DFT results

With r2SCAN, we obtain for Tm3Pt4 [R-3] a λ⟨ω²⟩ of 25 meV² and a r2SCAN logarithmically averaged phonon energy ħω_log of 7.2 meV.
With r2SCAN, we obtain for Cu6HfTaTe7I [R3m] a net magnetization of 0.00 μB per atom.
Calculations on LuSc2Se6 [P-3m1] with r2SCAN+rVV10 yield a polarised reflectance contrast ΔR at 555 nm of 21 points.
Calculations on Hg6TeO6F6 [R-3] with r2SCAN yield a net magnetization of 0.00 μB per atom.
With r2SCAN, we obtain for potassium pentavanadate [P31m] a cell volume per atom of 14.9 A^3/atom. When it is measured, the volume is 14.72 Å³/atom (100 K, diffraction).
Calculations on Ta8WOsSb2 [P-4m2] with r2SCAN, intrinsic part, bands filled at 300 K yield a r2SCAN SHC of -1217 ħ/e S/cm.
Calculations on the (110) surface of Be4AlAsSe4 [Cmc21] with r2SCAN yield a specific surface energy of 0.40 J/m2.
Calculations on K2TlSbTe3 [P213] with PBEsol yield a calculated band gap of 1.17 eV.
Calculations on MgPd3In4 [Im-3m] with r2SCAN+rVV10 yield an E_f of -0.40 eV/atom.
Calculations on an YIr3B(221) slab [Pm-3m] with r2SCAN+rVV10 yield a work function φ of 4.47 eV.
Calculations on CuS2 [Pnnm] with r2SCAN, from the optical spectrum yield a Drude plasma frequency of 4.96 eV.
Calculations on WOs [P-6m2] with r2SCAN yield a ρ_calc of 20.78 g/cm³, an E_coh of 7.91 eV/atom and an electronic DOS g(E_F) of 0.702 per eV per atom.